DFT results

Q: What does PBEsol give for Sr₃Ru₂O₅Br₂ [I4/mmm, no. 139] ((001) in-plane biaxial strain of -1.5%)?
A: The unit-cell parameter a is 3.904 angstrom, the cell length c is 26.55 angstrom, the density is 5.785 g/cm³, the average nearest-neighbour interatomic distance is 2.324 angstrom, the min. Sr–1NN distance is 2.543 angstrom and the maximum distance from Sr to its first-shell neighbors is 2.958 angstrom.

Task: estimate the PBE+D3(BJ) result for AgCuBr₂ [P4̄m2, no. 115].
Answer: computed electronic band gap 0.7 eV

Q: What does PBE give for TiTa2NbC4 [P2/m]?
A: The unit-cell parameter a is 5.445 angstrom, the lattice constant b is 3.146 angstrom, the cell length c is 5.452 angstrom, the density is 10.39 g/cm³, the average nearest-neighbour interatomic distance is 2.218 angstrom and the β angle of the conventional unit cell is 109.5 degrees.

Task: estimate the LDA result for YGaAl₂N₄ [C2/m, no. 12] (uniaxially strained by +1% along [100]).
Answer: electron band mass 0.43 m₀

Q: What does LDA give for BaWGe [P4/nmm, no. 129] (remark: doubtful: it includes the strain energy of another functional's geometry)?
A: The formation enthalpy is -0.1 eV/atom.

Q: What does revPBE give for ordered GaSb₀.₂₅As₀.₅P₀.₂₅ [P4̄2m, no. 111] (remark: doubtful: the gap is so narrow that the bands may be crossed or inverted)?
A: The computed E_g^dir is 0.060 eV.

Q: What does PBE give for AgCuNiSn [F4̄3m, no. 216] ((001) in-plane biaxial strain of +1.5%)?
A: The mean atomic volume is 15 Å^3/atom.

Q: What does vdW-DF-cx give for LiAgB₂C₂ [P3̄m1, no. 164]?
A: The electronic DOS in a window of about ±0.2 eV centered on the Fermi energy is 0.097 states/eV per atom.

Q: What does PET-OMAD-S (machine-learned potential) give for tetragonal SrC₂ (uniaxially strained by +1.5% along [110])?
A: The mean atomic volume is 19 Å^3/atom.
When unstrained SrC2 (I4/mmm) is measured, the volume is 19.09 Å³/atom (diffraction).

Q: What does r²SCAN give for LiAg [Cmcm, no. 63]?
A: The electronic DOS in a window of about ±0.2 eV centered on the Fermi energy is 0.261 states/eV per atom and the average Fermi velocity is 10.05 10⁵ m/s.

Q: What does LDA give for Al₃BSb₂As₂ [Pmm2, no. 25]?
A: The mean atomic volume is 23 Å^3/atom.

Q: What does PBE+U give for σ-Ni2P2O7 [P21/c]?
A: The largest local spin magnetic moment μ_spin is 1.820 μB.

Task: estimate the PBE+D3(BJ) result for InVN2Cl2 [Cm] (-3% biaxial strain in the (100) plane).
Answer: energy difference ΔE with respect to the unstrained lattice 13.99 meV per atom and avg. in-plane stress (+ = tension) -4.038 GPa

Q: What does r²SCAN give for Pb₂ZrSnO₆ [Amm2, no. 38]?
A: The hole effective mass m_h* harmonically averaged over directions is 0.676 m₀.

Task: estimate the PBE+U result for GdIr₄C₄ [P4₂/n, no. 86].
Answer: total magnetic moment per atom 0.8 Bohr magnetons per atom

Q: What does r2SCAN+rVV10 give for Gd2O3 [P-3m1] (on the lattice of La2O3)?
A: The total magnetic moment per atom is 2.8 Bohr magnetons per atom.

Task: estimate the PBEsol result for Cu₃In₂AlO₆ [C2/m, no. 12] (uniaxially strained by +1% along [100]).
Answer: maximum distance from O to its first-shell neighbors 2.181 angstrom and mean strain normal to the load axis -0.388 %

Q: What does HSE06@PBE give for a 2D form of HfSn₃S₈?
A: The computed E_g^dir is 1.854 eV.

Q: What does PBEsol give for ScBiFe₂O₆ [R3, no. 146]?
A: The computed E_g^dir is 1.101 eV.

Task: estimate the r2SCAN+D3(BJ) result for H₄ScNF₄ [I4/mcm, no. 140] (under 2 GPa pressure).
Answer: mean atomic volume 10 Å^3/atom
In experiments on H4ScNF4 (Pnma) at ambient pressure, the volume is 10.73 Å³/atom (93 K, diffraction).

Q: What does BLYP give for CaAgNiP₂ [I4̄m2, no. 119]?
A: The formation enthalpy is -0.5 eV/atom.

Q: What does LDA give for Zn₆SSe₃Te₂ [P3m1, no. 156]?
A: The mean atomic volume is 23 Å^3/atom.

Task: estimate the PET-OMAD-S (machine-learned potential) result for ordered Mg₀.₆₂₅Hg₀.₃₇₅S₀.₅Se₀.₅ [R3m, no. 160].
Answer: mean atomic volume 25 Å^3/atom

Task: estimate the PBEsol result for RuPdGe [P4/nmm, no. 129] (+3% biaxial strain parallel to (001), zero out-of-plane strain).
Answer: total magnetic moment per atom 0.0 Bohr magnetons per atom